Calculations on Zn3FeTe4 in #111 with DFT-HSE06 yield an atomic volume of 29.3 Å³/atom.
Calculations on Ga2Pt2Rh in #164 with AM05 yield an atomic volume of 15.2 Å³/atom.
With MACE-MPA-0 (machine-learned potential), we obtain for antimony phosphate in #63 (remark: without LO-TO splitting) a highest Γ-point phonon frequency of 986 cm⁻¹. As measured, SbPO4 (monoclinic layered, P21/m) has a highest zone-centre phonon of 1053 cm⁻¹ (powder, 300 K, Raman scattering).
Calculations on SnAu3MnMg in #160 with DFT-HSE06 (remark: not the ground state) yield an atomic volume of 19.8 Å³/atom.
Calculations on cubic perovskite strontium ferrate(IV) in #221 with LDA+U yield a density of electronic states g(E) within roughly 0.2 eV on either side of the Fermi level of 0.253 states/eV per atom, a degree of spin polarisation around E_F of 14.40 % and a maximum local spin moment of 3.801 μB. Experimentally, it has an ordered moment of 2.7 μB (perovskite, for Fe, 77 K, helical spin structure).
With DD-r2SCANH, we obtain for PdCs2Se2 in #71 a calculated electronic band gap of 2.10 eV.
Calculations on Ca2RbCl5 in #71 (+2.4% shear strain between [010] and [100]) with LAK yield a calculated electronic band gap of 5.43 eV.
With DFT-PBEsol, we obtain for KBaSrLa3Ca6 in I4mm a density of electronic states g(E) within roughly 0.4 eV on either side of the Fermi level of 1.457 states/eV per atom, a G_VRH of 8.54 GPa, a VRH Young's modulus of 21.63 GPa, a stiffness matrix element C11 of 31.66 GPa, a stiffness matrix element C12 of 3.73 GPa and a stiffness matrix element C13 of 13.58 GPa.